Calculated properties

crystal, symmetry, system, experiment, method, result
Ag3Sb, Pm-3m, -, Ag3Sb (Pmm2): volume 18.93 Å³/atom (diffraction), DFT-PBE, volume per atom 19.8 A^3/atom
WReO6, P4/mmm, -, -, DFT-PBEsol, volume per atom 13.6 A^3/atom
WSTe, R3m, at 1 GPa, -, TASK, CBM effective mass 0.42 mₑ
Fe4Co3, R3, -, -, SevenNet-l3i5 (machine-learned potential), E_f -0.09 eV/atom